Computed values

compound & symmetry & case & measured & theory & remark & result \\
\hline
LuAuO$_{2}$ & R-3m & - & - & PBEsol & without LO-TO splitting & highest optical phonon frequency at Γ 663 cm⁻¹ \\
MgCdSeTe & R3m & - & - & PET-MAD-S 1.6 (machine-learned potential) & - & elastic tensor component C$_{44}$ 13.85 GPa; polycrystalline Poisson's ratio ν (Hill average) 0.339; polycrystalline longitudinal sound velocity 3.674 km s⁻¹; polycrystalline shear wave velocity 1.812 km s⁻¹; θ$_{D}$ from elastic constants 193.3 K \\
AgCd & Pm-3m & +0.75% biaxial strain in the (001) plane & - & r2SCAN & - & mass per unit volume 9.681 g/cc; mean nearest-neighbour distance 2.906 Å; shortest Cd–neighbor distance in the first coordination shell 2.906 Å; first-shell Cd bond distance (max.) 2.906 Å; (001) out-of-plane strain -0.953 % \\
HfCo2Ni2Al3 & P-4m2 & - & - & MACE-MPA-0 (machine-learned potential) & - & bulk modulus 172 GPa \\
FePt$_{3}$Ni$_{8}$ & P2/m & +3% biaxial strain in the (100) plane & - & r2SCAN & - & calculated band-gap energy 0.00 eV \\
Mg$_{2}$Hg$_{2}$S$_{3}$Se & R3m & - & - & LDA & - & calculated smallest direct gap 0.309 eV \\
Mg$_{3}$Cd$_{3}$SSe$_{5}$ & P3m1 & - & - & r2SCAN & - & cell volume per atom 26.9 Å3/atom \\
Y$_{6}$Ga$_{3}$O$_{2}$ & I4/mmm & - & - & PBEsol & without LO-TO splitting & highest optical phonon frequency at Γ 357 cm⁻¹ \\
Ag$_{2}$SiTe$_{3}$ & Imm2 & -1.5% uniaxial strain along [100] & - & r2SCAN & - & lattice constant a 4.301 Å; b-axis lattice constant 13.08 Å; length of lattice vector c 6.466 Å; mass per unit volume 5.720 g/cc; mean nearest-neighbour distance 2.609 Å; shortest Te–neighbor distance in the first coordination shell 2.495 Å \\
CrFe$_{3}$PtNi & Pmm2 & at 2.5 GPa & - & PBEsol+DMFT & - & max. long-lived d moment (PM state) 1.921 μB; max. instantaneous d moment 2.441 μB \\
CN$_{6}$O & Pnma & at 4 GPa & - & r²SCAN+D3(BJ) & - & first-shell O bond distance (max.) 1.216 Å; relative volume variation -15.38 % \\
Na$_{2}$SnF$_{6}$ & P-31m & - & - & HSE06+BSE & - & binding energy of the lowest Q = 0 exciton 2.910 eV; energy of the first bright exciton 5.240 eV; n$_{BSE}$(589 nm) 1.469 \\
Sc2PdAu & P4/mmm & - & - & PET-OMat-S (machine-learned potential) & - & G$_{H}$ 29.84 GPa; VRH-averaged elastic modulus E 81.83 GPa; elastic tensor component C$_{11}$ 127.6 GPa; elastic tensor component C$_{12}$ 91.60 GPa; elastic tensor component C$_{13}$ 96.19 GPa; elastic tensor component C$_{33}$ 127.8 GPa \\
K$_{2}$PdO$_{2}$ & Cmc2$_{1}$ & - & - & PBEsol & - & formation energy from the elements -1.10 eV atom⁻¹ \\
LiH$_{3}$O$_{2}$ & C2/m & -1.5% biaxial strain in the (001) plane & - & r²SCAN-L & - & hole effective mass (harmonic mean over directions) 3.416 m0 \\
CaMnTeSO8 & P3m1 & - & - & r2SCAN & - & cell volume per atom 14.5 Å3/atom \\
Ni$_{5}$CuSb$_{2}$ & R-3m & R-3m order with 50% unlike pairs & - & PBEsol & - & formation energy from the elements -0.02 eV atom⁻¹ \\
antiperovskite Sr$_{3}$SnO & - & -3% biaxial strain in the (001) plane & - & r2SCAN & - & total energy per atom referenced to zero strain 18.45 meV per atom; average in-plane stress (σ$_{xx}$ + σ$_{yy}$)/2 (tensile > 0) -3.808 GPa \\
LiAgBa$_{2}$Te$_{2}$F$_{2}$ & P-4m2 & - & - & PBEsol & - & lowest zone-center optical phonon frequency (negative if imaginary) 52.54 cm⁻¹ \\
La2Mg6SiGe & Amm2 & - & - & SG4 & - & calculated band-gap energy 0.00 eV \\
TiAlBr6 & R-3 & - & - & PBEsol & - & polycrystalline shear wave velocity 2.337 km s⁻¹; θ$_{D}$ from elastic constants 262.1 K \\
CdSe & R3m & - & CdSe (P63mc): volume 28.05 Å³/atom (diffraction) & Stillinger-Weber (force field) & - & cell volume per atom 27.7 Å3/atom \\
Cu$_{2}$Ge & P4/nmm & - & - & HSE06 & doubtful: it includes the strain energy of another functional's geometry & ΔE relative to Fm-3m -96.25 meV per atom \\
HMnOBr & Pmc2$_{1}$ & on the lattice of HMnOCl & - & PBEsol & - & maximum atom-resolved spin moment 4.361 μB \\